Calculated properties

[GGA-PBE] Cs6OI4 (space group #167): B_0 = 8 GPa
[r²SCAN] BaMn2As2 (barium manganese arsenide) (space group #139), at p = 20 GPa: magnetic moment per atom = 0.8 μB/atom
[SCAN] Pt (platinum): average DOS within approximately ±0.2 eV of the Fermi level = 1.614 states/eV per atom, average Fermi velocity = 4.591 10⁵ m/s
[RPBE] TaW2S3Se3, 2D form (remark: doubtful): WF = 5.3 eV
[GGA-PBE] BaCaRe2H18 (space group #164), +3.6% [0001] uniaxial strain, lateral dimensions fixed: average nearest-neighbour interatomic distance = 1.789 Å, distance from hydrogen to the closest atom in its first coordination shell = 1.675 Å, maximum first-shell H–neighbour separation r_max = 2.118 Å
[vdW-DF2] WZrSe2Te2 (space group P3m1) (remark: doubtful: it includes the strain energy of another functional's geometry): E_f = -0.4 eV/atom
[DFT-LDA] RuCoGa2 (space group P4/mmm): E_f = -0.3 eV/atom
[PET-OMat-S (machine-learned potential)] KLaTiO4 (space group P4/nmm): average volume per atom = 15 Å3/atom; vs experiment: volume 14.20 Å³/atom (298 K, diffraction)
[DFT-LDA] TaMoSe2Te2 (space group P3m1): calculated band gap E_g = 0.0 eV
[RPBE] TiSi5N8 (space group #82) (remark: doubtful): m_e* = 2.96 m_0
[rev-vdW-DF2] ordered PbS0.25Se0.75 (space group #6), at p = 2 GPa (remark: doubtful): hole effective mass (harmonic mean over directions) = 0.209 m_0
[GGA-PBEsol] HfMoN2 (space group P-6m2), on the lattice of HfZrN2 (remark: doubtful): average Fermi velocity = 3.311 10⁵ m/s
[vdW-DF-cx] MnS (manganese monosulfide) (space group #36), uniaxially strained by -0.5% along [001]: magnetic moment per atom = 0.0 μB/atom
[GGA-PBEsol] CsCuCl3 (space group C2221): maximum first-shell Cl–neighbour separation r_max = 2.345 Å
[r²SCAN] cubic Sr2NiWO6 (space group Fm-3m): magnetic moment per atom = 0.2 μB/atom
[GGA-PBEsol] Bi2ZrWO8 (space group C2), +2.4% biaxial strain in the (010) plane: calculated smallest direct gap = 2.244 eV
[GGA-PBEsol] Pb2CuH6 (space group #139): B_0 = 59 GPa
[PBE0@PBE] ZrS2 (zirconium(IV) sulfide), 2D form, uniaxially strained by -1.5% along a shortest lattice vector: conduction band minimum below the vacuum level = 4.5 eV
[LAK] K2CdSiSe4 (space group #82) (remark: doubtful: it includes the strain energy of another functional's geometry): E_f = -1.0 eV/atom
[PBE+U] NiCr2PtO6 (space group #65): maximum local spin moment = 2.860 μB
[GFN1-xTB (tight binding)] GaAl2As3 (space group Cm), Cm order with 39% unlike pairs: Debye temperature Θ_D from the average sound velocity = 304.0 K
[GGA-PBE] ordered In0.5Al0.5Sb (space group #160): Debye temperature Θ_D from the average sound velocity = 227.5 K
[GGA-PBE] Hg2BiBr (space group R-3m): average volume per atom = 31 Å3/atom
[GGA-PBEsol] CuCdZnO3 (space group #156): average DOS within approximately ±0.4 eV of the Fermi level = 0.416 states/eV per atom, spin polarization around the Fermi energy = -21.48 %, maximum local spin moment = 0.385 μB
[r²SCAN] ordered W0.25Mo0.75C (space group #194), +2.4% (0001) biaxial strain, out-of-plane dimension fixed: average DOS within approximately ±0.4 eV of the Fermi level = 0.371 states/eV per atom, E(ε) − E(0) = 27.97 meV/atom, average in-plane stress (tensile positive) = 16.91 GPa
[GFN1-xTB (tight binding)] Sn2Si3CGe4 (space group #160) (remark: without LO-TO splitting): highest Γ-point phonon frequency = 490 cm-1
[GGA-PBEsol] TiO2 (titania) (space group #137), at p = 8 GPa: minimum optical phonon frequency ω_min at the Γ point (imaginary modes negative) = -113.4 cm-1
[GGA-PBEsol] SbGa2Al3N6 (space group #8) (remark: doubtful: the cells may differ in a second way, such as a distortion that only some of them made, so their differences needn't come from the stated change): mass density = 4.942 g/cc, average nearest-neighbour interatomic distance = 1.921 Å, a-axis length = 5.600 Å, b lattice parameter = 9.672 Å, cell length c = 5.288 Å, β (conventional cell) = 90.23 °
[PBE+U] AgCdMnF6 (space group #15): average volume per atom = 15 Å3/atom
[PET-OMAD-S (machine-learned potential)] Al3Ga3WO12 (space group #146): average volume per atom = 10 Å3/atom
[PET-OMAD-S (machine-learned potential)] Ta2NS (space group #38), uniaxially strained by -1.2% along [010]: E(ε) − E(0) = 1.384 meV/atom, uniaxial stress (+ tensile, − compressive) = -2.673 GPa
[GGA-PBEsol] Ru2Co3Ni3 (space group P-4m2): magnetic moment per atom = 0.7 μB/atom